Computed values

compound; symmetry; system; method; V/N [Å^3/atom]; experiment
WTc₂As; Fm3̄m, no. 225; -; r2SCAN+rVV10; 14.6; -
Li4OI2; I4/mmm; -; r2SCAN+D4; 18.6; -
Ba₂BiMgO₆; Fm3̄m, no. 225; -; r2SCAN; 14.5; -
Th₂N₂Se; P3̄m1, no. 164; -; r2SCAN; 20.3; -
TiCu₂Si₂; I4/mmm, no. 139; -; r2SCAN; 13.4; -
MoO3; Ima2; -; r2SCAN+rVV10; 13.4; MoO3 (Pnma): volume = 12.69 Å³/atom (diffraction)
UB2O6; C2/c; -; r2SCAN+rVV10; 12.4; volume = 12.85 Å³/atom (diffraction)
Rb₃ScAs₂; Ibam, no. 72; -; r2SCAN+rVV10; 36.3; -
KVTeO5; P21/c; no spin; r2SCAN; 17.7; KVTeO5 (P21/c): volume = 15.41 Å³/atom (293 K, diffraction)
Ag₂BaO₄; I4₁/amd, no. 141; -; r2SCAN; 17.2; -
BaBrCl; P4/nmm; -; r2SCAN; 35.6; -
TlAlO2; R32; -; HSE06; 15.0; TlAlO2 (R-3m): volume = 14.90 Å³/atom (diffraction)